Computed values

We ran r2SCAN on monoclinic Sc2Pd4Au3 (space group C2/m) and found that its product of resistivity and electron mean free path along the least favourable axis is 22.4 ×10⁻¹⁶ Ω m². We ran r2SCAN on trigonal NaYCdF6 (space group P3) and found that its mean Na Bader volume is 8.3 Å^3, its mean Y Bader volume is 11.4 Å^3, its mean Cd Bader volume is 12.9 Å^3 and its mean F Bader volume is 12.5 Å^3. When La2FeSi2 (space group C2/m) is calculated with r2SCAN, the d ln μ/d ln V of the magnetic moment μ is 0.78 and the K is 62.2 GPa. We ran r2SCAN on cubic Mg2IrAu (space group Fm-3m) and found that its g(EF) is 0.36 per eV per atom. We ran r2SCAN on diamond cubic Sn and found that its K0 is 43 GPa. When it is measured, the bulk modulus is 43 GPa (diamond cubic (alpha)). When tetragonal YAl2Ge (space group P4/mmm) is calculated with r2SCAN, the unscreened Drude ħω_p is 6.61 eV, the lowest bare plasma energy over all polarisations is 6.44 eV, the lowest plasmon energy is 15.43 eV, the −ε′/ε″ (633 nm) is 0.42, the solar absorptance αs (opaque) is 28 % and the VLT (10 nm film) is 16 %. When tetragonal Hf2Pt9Zn (space group P4/mmm) is calculated with r2SCAN, the absorption cross section per unit volume of a small sphere in water from 400 to 700 nm is 8.1 μm²/μm³ and the absorption cross section per unit volume of a small sphere in water from 700 to 1350 nm is 3.1 μm²/μm³. We ran r2SCAN+rVV10 on tetragonal K2BaBiH (space group P4/mmm) and found that its splitting of the top two valence bands is 0.00 eV. We ran r2SCAN on VWAl (space group Cmcm) and found that its interband ε2 at 0.5 eV is 63, its interband ε2 at 0.75 eV is 56, its interband ε2 at 1 eV is 37, its interband ε2 at 1.25 eV is 32, its interband ε2 at 1.5 eV is 27 and its interband ε2 at 2 eV is 28. When monoclinic SrNiIn (space group C2/m) is calculated with r2SCAN, the product of resistivity and electron mean free path along the least favourable axis is 51.8 ×10⁻¹⁶ Ω m². When monoclinic Ca2Ta2O7 (space group P2_1) is calculated with r2SCAN, the number of 5d electrons per tantalum atom in filled states is 2.4, the tantalum 5d band centre (filled states only, valence band top at zero) is -3.45 eV, the number of 2p electrons per oxygen atom in filled states is 5.0 and the oxygen 2p band centre (filled states only, valence band top at zero) is -2.03 eV. When PuHSe (space group P-6m2) is calculated with r2SCAN, the interband ε2 at 0.5 eV is 13, the interband ε2 at 0.75 eV is 11, the interband ε2 at 1 eV is 7.0, the interband ε2 at 1.25 eV is 3.5, the interband ε2 at 1.5 eV is 1.7 and the interband ε2 at 2 eV is 1.5.